Calculated properties

Task: estimate the rVV10+U result for defect chalcopyrite Ga2MnS4.
Answer: largest local magnetic moment (spin contribution) 4.517 Bohr magnetons

Task: estimate the r²SCAN result for titanium vanadium molybdenum oxide (TiV2MoO6) (No. 146) (remark: doubtful).
Answer: largest local magnetic moment (spin contribution) 1.829 Bohr magnetons

Task: estimate the rVV10 result for CuSeO3 (No. 2) (remark: not the ground state).
Answer: largest local magnetic moment (spin contribution) 0.590 Bohr magnetons
As measured, CuSeO3 (P21/c) has an ordered moment of 0.73 μB (for Cu, the larger of two copper sites' moments, at 1.5 K, by neutron diffraction, on a powder and a single crystal).

Q: What does PBEsol+U give for Cu2NiSiO4 (P2/m)?
A: The largest local magnetic moment (spin contribution) is 1.758 Bohr magnetons.

Task: estimate the r²SCAN result for TiV3O6 (R3).
Answer: largest local magnetic moment (spin contribution) 1.887 Bohr magnetons

Q: What does r²SCAN give for InVPF6 (No. 143)?
A: The largest local magnetic moment (spin contribution) is 2.299 Bohr magnetons.

Q: What does HISS give for magnesium zinc copper oxide (Mg2ZnCu2O5) (No. 44) (in the Mg2ZnCd2O5 lattice)?
A: The largest local magnetic moment (spin contribution) is 0.829 Bohr magnetons.

Q: What does PBEsol give for FeNaCs2Cl6 double perovskite ([001]–[110] shear strain: +0.75%)?
A: The largest local magnetic moment (spin contribution) is 3.900 Bohr magnetons, the strain energy E_s is 0.054 meV per atom and the shear stress is 0.086 GPa.
Experiment gives unstrained FeNaCs2Cl6 (Fm-3m) an ordered moment of 3.4 μB (for Fe, 1.5 K, neutron powder diffraction).

Q: What does optB86b-vdW give for intermetallic VCuNi (No. 187) (in the VPtNi lattice) (remark: doubtful)?
A: The largest local magnetic moment (spin contribution) is 0.000 Bohr magnetons.

Q: What does HSE06 give for vanadium thallium fluoride (VTlF3) (No. 221)?
A: The largest local magnetic moment (spin contribution) is 2.458 Bohr magnetons.

Q: What does r2SCAN+rVV10 give for magnesium nickel oxide (Mg2NiO3) (No. 71) (ε = -1.5% along [100], all other strain components zero)?
A: The largest local magnetic moment (spin contribution) is 1.632 Bohr magnetons, the strain energy E_s is 2.387 meV per atom and the uniaxial stress (+ tensile, − compressive) is -5.684 GPa.

Q: What does HSEsol give for cobalt nitride (Co4N) (No. 221) (remark: doubtful: the cells may be in different spin or electronic states, so their differences needn't come from the stated change)?
A: The largest local magnetic moment (spin contribution) is 1.909 Bohr magnetons.
In the lab, Co4N (Pm-3m) shows an ordered moment of 1.75 μB (film, for Co, 17 K, polarised neutron reflectivity at 0.5 T).

Q: What does HSE06 give for EuAgTeF (P4/nmm)?
A: The largest local magnetic moment (spin contribution) is 6.886 Bohr magnetons.

Task: estimate the TPSSh result for orthorhombic CuGeO3 (remark: not the ground state).
Answer: largest local magnetic moment (spin contribution) 0.702 Bohr magnetons

Q: What does TASK give for sodium magnesium copper fluoride (NaMgCuF6) (No. 149)?
A: The largest local magnetic moment (spin contribution) is 1.158 Bohr magnetons.

Task: estimate the PBEsol result for FrOsF6 (R-3m) (+2% biaxial strain in the (10-10) plane, other dimensions held).
Answer: largest local magnetic moment (spin contribution) 1.589 Bohr magnetons, strain energy E_s 1.294 meV per atom and mean in-plane stress (negative in compression) 0.485 GPa

Task: estimate the TASK result for gadolinium vanadium oxide (GdVO4) (No. 125).
Answer: largest local magnetic moment (spin contribution) 6.752 Bohr magnetons

Q: What does LDA+U give for GdHBr2 (No. 194) (in the ErHBr2 lattice)?
A: The largest local magnetic moment (spin contribution) is 6.883 Bohr magnetons.

Q: What does HSE06 give for lithium chromium molybdenum oxide (Li3CrMo2O6) (No. 12) (remark: not the ground state; doubtful)?
A: The largest local magnetic moment (spin contribution) is 2.699 Bohr magnetons.

Q: What does LDA give for barium iron tantalum oxide (Ba2FeTaO6) (No. 225) (remark: not the ground state)?
A: The largest local magnetic moment (spin contribution) is 3.873 Bohr magnetons.

Q: What does LDA give for rubidium manganese iodide (Rb2MnI4) (No. 139) ((001) plane strained biaxially by -1.5%)?
A: The largest local magnetic moment (spin contribution) is 4.626 Bohr magnetons.

Task: estimate the HSE06 result for lithium iron tin oxide (LiFeSn2O6) (No. 146) (remark: not the ground state).
Answer: largest local magnetic moment (spin contribution) 4.186 Bohr magnetons

Q: What does HISS give for gold chromium oxide (AuCrO2) (No. 194) (remark: not the ground state)?
A: The largest local magnetic moment (spin contribution) is 2.650 Bohr magnetons.

Task: estimate the vdW-DF-cx result for titanium vanadium oxide (TiVO3) (No. 161) (remark: not the ground state).
Answer: largest local magnetic moment (spin contribution) 2.022 Bohr magnetons